DFT results

Compound  Space group  Case  Functional  Remark  Result  experimental value
GeAs2S2Te2  R3m  -  PET-OMAD-S (machine-learned potential)  doubtful: it includes the strain energy of another functional's geometry  formation enthalpy -0.06 eV atom⁻¹  -
KSrCO3F  P-6m2  on the lattice of KCaCO3F  r²SCAN  doubtful  m_h* (harmonic average over directions) 1.710 m₀  -
C5Si  P3m1  +0.75% biaxial strain in the (0001) plane  non-SCC DFTB+LJ (tight binding)  -  average volume per atom 7.9 Å³/atom  -
Bi2MnSe2Te2  R3m  -1% biaxial strain in the (0001) plane  GGA-PBE  -  magnetic moment 0.71 μB per atom  -
Cs2AgSbI6  P4/mmm  -  GGA-PBEsol  -  formation enthalpy -0.97 eV atom⁻¹  -
Zn2PbSeTe2  Cm  -  r²SCAN  -  formation enthalpy -0.49 eV atom⁻¹  -
h-BN  P63/mmc  -  HSE06@PBE  -  calculated lowest direct bandgap 4.835 eV  BN (hexagonal (h-BN), P63/mmc): smallest direct gap 6.4 eV (film, 300 K, photocurrent spectroscopy)
Al2InP3  Cmc21  -  GGA-PBE  -  calculated VBM–CBM gap 1.82 eV  -
GST-124  -  atomically thin sheet  HSE06@PBE  -  calculated VBM–CBM gap 0.71 eV  -
MgZn3O4  I-42m  +1.5% biaxial strain in the (001) plane, other dimensions held  GGA-PBE  doubtful  static dielectric constant ε_0 9.6  -
PtWTa2Si4  Pm  -  GGA-PBE  -  formation enthalpy -0.21 eV atom⁻¹  -
Zn6MgO7  Imm2  +3% biaxial strain in the (001) plane, other dimensions held  PBE+D3(BJ)  -  m_h* (harmonic average over directions) 0.528 m₀; strain energy 17.10 meV/atom; average of the two in-plane principal stresses (tension taken as positive) 7.036 GPa  -
titanium orthosilicate  P2  +3% uniaxial strain along [001], other dimensions held  HSE  -  calculated VBM–CBM gap 5.69 eV  -
Ta2CaLi2O7  I4/mmm  -  GGA-PBEsol  -  electron effective mass m* 0.41 m₀  -
AlFeBi2O6  R3  -  SevenNet-0 (machine-learned potential)  not the ground state  bulk modulus K 70 GPa  -
LaGdBr6  -  atomically thin sheet, on the lattice of GdYBr6  HSE  -  valence band maximum below the vacuum level 8.42 eV  -